DFT results

Crystal	Space group	System	Theory	Remark	Result	experiment
MgMnSe2	P-4m2	at 6 GPa	PBEsol+SOC	-	net magnetization 1.2 μB per atom	-
high tridymite (silica)	-	sheared by +1.2% between the [1-100] and [0001] axes	DFT-r2SCAN	-	theoretical minimum direct band gap 6.046 eV	unstrained SiO2 (P42/mnm): optical gap = 8.75 eV (single crystal, 290 K, optical absorption threshold)
TlAsP2Te6	P21, #4	-	DFT-r2SCAN	doubtful: it includes the strain energy of another functional's geometry	E_f 0.0 eV per atom	-
lutetium indium oxide Lu6In2O	Fm-3m, #225	biaxially strained by +2% in the (001) plane, cell otherwise fixed	DFT-PBEsol	-	D(E) averaged from about 0.2 eV below to about 0.2 eV above EF 0.881 states/eV per atom; strain energy 8.474 meV atom⁻¹; half-trace of the in-plane stress tensor (compression negative) 3.072 GPa	-